Simulation summary

With DFT (PBEsol), we obtain for β-NiAl a density of states within about 0.2 eV of the Fermi energy of 0.410 states/eV per atom, a Fermi velocity averaged over the Fermi surface of 7.079 10⁵ m/s, a Voigt–Reuss–Hill shear modulus of 79.47 GPa, an aggregate Young's modulus Y (VRH) of 206.9 GPa, an elastic tensor component C11 of 225.1 GPa and an elastic tensor component C12 of 148.2 GPa. As measured, it has a shear modulus of 71.5 GPa (B2, 298 K), a Young's modulus of 206 GPa (B2), a C11 of 212 GPa and a C12 of 143.2 GPa (B2). Calculations on ordered Nb0.5Ta0.5C [P4/nmm, No. 129] with DFT (r2SCAN) yield a density of states within about 0.2 eV of the Fermi energy of 0.333 states/eV per atom, a Voigt–Reuss–Hill shear modulus of 218.0 GPa, an aggregate Young's modulus Y (VRH) of 534.7 GPa, an elastic tensor component C11 of 604.3 GPa, an elastic tensor component C12 of 246.3 GPa and an elastic tensor component C13 of 130.4 GPa. Calculations on antifluorite K2Se with DFT-LDA yield a V/N of 34.2 Å³/atom. In experiments on it, the volume is 37.69 Å³/atom (diffraction). With DFT (r2SCAN), we obtain for B2 TiRu a density of states within about 0.2 eV of the Fermi energy of 0.240 states/eV per atom. Calculations on Al3P2As [Imm2] with DFT (PBEsol) yield a ΔH_f of -0.52 eV per atom. With revTPSS, we obtain for AlB2-type VB2 a theoretical bandgap energy of 0.00 eV. In the lab, it shows a band gap of 0 eV (a metal, no gap). With HSE06@PBE, we obtain for B1 NaBr (-1% uniaxial strain parallel to [001]) a theoretical bandgap energy of 5.33 eV. In experiments on unstrained NaBr (NaCl structure, Fm-3m), the band gap is 7.5 eV (approximate value). With DFT (PBEsol), we obtain for K4ZnP2 [R-3m, No. 166] (remark: without LO-TO splitting) a highest phonon wavenumber at q = 0 (without LO–TO splitting) of 412 cm^-1. Experimentally, K4ZnP2 (R-3m) has a highest zone-centre phonon of 415 cm⁻¹ (powder, far-infrared absorption). With DFT (PBEsol), we obtain for delafossite AgInO2 [R-3m] (at 4 GPa) a change in cell volume of -3.084 %. With LDA (VWN), we obtain for Ti2InGe [P63/mmc, No. 194] a density of states within about 0.2 eV of the Fermi energy of 0.640 states/eV per atom. With DFT (PBEsol), we obtain for RuIrPtCu [P3m1, No. 156] an orientation-averaged ρλ product of 6.045 10⁻¹⁶ Ω m², a resistivity–mean free path product in the basal plane of 5.249 10⁻¹⁶ Ω m², a ρ_0 × λ (∥ c) of 8.677 10⁻¹⁶ Ω m², a ν (Hill average) of 0.325, an aggregate compressional wave velocity V_P of 5.038 km s⁻¹ and a polycrystalline shear wave velocity of 2.563 km s⁻¹. With DFT (r2SCAN), we obtain for MgGeN2 [P3m1, No. 156] (biaxially strained by -1.5% in the (0001) plane) an electron effective mass of 0.18 m0.